Computed values

[GGA-PBE] orthorhombic PdPtSi₂(010) surface (Pmc2₁, #26), 18.2 Å film: surface energy γ = 1.9 J/m^2
[GGA-PBEsol] GeSiO4 (Cmmm), (010) surface, 12.3 Å film: CBM depth below vacuum = 5.4 eV
[LDA] AlBNAs (R3m), (11-20) surface, 4.9 Å film: ionisation energy = 5.0 eV
[GGA-PBE] PbAl2SnO6 (R3), P substituting for O (site 1 of 2), 16.7% P: lattice constant c = 14.98 angstrom, average distance from the dopant site to its 3 nearest neighbors = 2.543 angstrom, change in cell volume per atom = 16.16 %
[r²SCAN] Ge5Si3 (P3m1), Ga substituting for Ge (site 4 of 5), 1 in 45 (remark: doubtful): ΔE_sub = 0.1 eV
[MACE-MPA-0 (machine-learned potential)] cubic NiCo₃Si₈ (Pm3̄m, #221), neutral nickel antisite on the silicon site (NiSi), 24-atom cell, from the pure elements: defect formation energy = 0.6 eV
[PBE+D3(BJ)] epsilon-indium(II) selenide: calculated energy band gap = 0.3 eV [lab value: band gap 1.31 eV (4 K, near-band-edge photoluminescence peak)]
[rev-vdW-DF2] rhombohedral Zn₃Hg₂S₅(112̄0) surface (R3m, #160), 7.8 Å film: ionisation energy = 6.0 eV